Task: estimate the r2SCAN+rVV10 result for trigonal In3GaTe2Se2 [P3m1] (-1.5% [1-100] uniaxial strain).
Answer: atomic volume 31 A^3/atom

Q: What does PBE+U give for orthorhombic La3NiSnO8 [Cmcm]?
A: The atomic volume is 15 A^3/atom.

Q: What does DFT (r2SCAN) give for trigonal CdZn3O4 [P3m1]?
A: The atomic volume is 13 A^3/atom.

Q: What does DFT (PBEsol) give for tetragonal GaAl2 [I4/mmm] (+0.8% [100] uniaxial strain) (remark: doubtful: the k-mesh, or the interpolation on it, may be too coarse)?
A: The atomic volume is 17 A^3/atom.

Task: estimate the DFT (LDA) result for hexagonal MoPtS4 [P-6m2].
Answer: atomic volume 18 A^3/atom

Q: What does PET-MAD-S 1.6 (machine-learned potential) give for monoclinic TiSi2O6 [C2] (under biaxial strain of -1.5% in the (001) plane)?
A: The atomic volume is 14 A^3/atom.

Q: What does DFT (PBEsol) give for rhombohedral Sc4Al3N7 [R-3m]?
A: The atomic volume is 10 A^3/atom.

Q: What does SevenNet-l3i5 (machine-learned potential) give for Sc2InN3 [P-3m1]?
A: The atomic volume is 12 A^3/atom.

Measurements on unstrained LiOH (P4/nmm) find a volume of 9.08 Å³/atom (diffraction).
Q: What does rev-vdW-DF2 give for tetragonal lithium hydroxide (LiOH) [P4/nmm] (under biaxial strain of -2% in the (001) plane)?
A: The atomic volume is 9 A^3/atom.

Experimentally, ScF3 (Pm-3m) at ambient pressure has a volume of 16.15 Å³/atom (300 K, diffraction).
Task: estimate the AM05 result for trigonal scandium fluoride (ScF3) [P-3m1] (at 12 GPa).
Answer: atomic volume 11 A^3/atom

When Na3BiO4 (P2/c) is measured, the volume is 13.08 Å³/atom (diffraction).
Q: What does PET-OMat-S (machine-learned potential) give for Na3BiO4 [I-42m]?
A: The atomic volume is 18 A^3/atom.

Measurements on PrAlO3 (R-3c) find a volume of 10.78 Å³/atom (diffraction).
Q: What does PET-OMat-S (machine-learned potential) give for rhombohedral perovskite praseodymium aluminate?
A: The atomic volume is 11 A^3/atom.

Task: estimate the PET-OMat-S (machine-learned potential) result for orthorhombic Cu4In3Sn [Pmm2].
Answer: atomic volume 18 A^3/atom

Q: What does PET-OMat-S (machine-learned potential) give for trigonal In2GaSb3 [P3m1]?
A: The atomic volume is 34 A^3/atom.

Q: What does PET-MAD-S 1.6 (machine-learned potential) give for tetragonal Sc2YN3 [I4/mmm]?
A: The atomic volume is 13 A^3/atom.

Task: estimate the optB86b-vdW result for CoNi2Si6 [Immm].
Answer: atomic volume 13 A^3/atom